DFT results

Compound & Space group & Case & Method & Remark & Result & measured \\
\hline
zirconium iridium silicide ZrIrSi & P2$_1$/m & - & HSE06 & - & computed band-gap energy 0.00 eV & ZrIrSi (Pnma): band gap = 0 eV (a metal, no gap) \\
MoPt$_2$ intermetallic & Immm & at 8 GPa & r2SCAN & - & longest Mo bond length in the first coordination shell 2.770 Å; volumetric strain -2.523 % & - \\
TaW$_3$Cu$_2$ intermetallic & Cmmm & - & HSE06 & - & density of states within about 0.2 eV of the Fermi energy 0.549 states/eV per atom & - \\
IrRhPb$_4$ intermetallic & P4/mmm & - & r2SCAN & - & density of states within about 0.2 eV of the Fermi energy 0.428 states/eV per atom & - \\
HfZrCuAgSn$_4$ & Pmm2 & - & PBEsol & - & density of states within about 0.2 eV of the Fermi energy 0.476 states/eV per atom & - \\
γ-Ba$_4$Ta$_2$O$_9$ & P6$_3$/m & at 4 GPa & PBEsol & - & volume per atom 16.6 Å3/atom & Ba4Ta2O9 (P63/m) at ambient pressure: volume = 17.83 Å³/atom (diffraction) \\
CoNiGeSi & Pm & +0.5% biaxial strain in the (001) plane & PBEsol & - & volume per atom 12.3 Å3/atom & - \\
ordered Sn$_{1.5}$Si$_{1.5}$Pb & P3m1 & - & r2SCAN & - & volume per atom 30.5 Å3/atom & - \\
Chevrel-phase UMo$_6$S$_8$ & - & +3% biaxial strain in the (10-10) plane & SOGGA11 & - & density of states within about 0.4 eV of the Fermi energy 0.510 states/eV per atom; DOS spin polarization near E$_F$ 68.37 %; maximum atom-resolved spin moment 2.177 Bohr magnetons & - \\
RuIr & Pmma & - & LDA & doubtful: it includes the strain energy of another functional's geometry & formation energy -0.03 eV per atom & - \\
C$_8$H$_{26}$Al$_2$N$_4$ & P$\bar{1}$ & +2% biaxial strain in the (001) plane, other dimensions held & r2SCAN+D3(BJ)-ATM & - & computed band-gap energy 4.09 eV & - \\
Sc3InGa2Al4As10 & C2 & - & PBEsol & - & electron effective mass 0.31 mₑ & - \\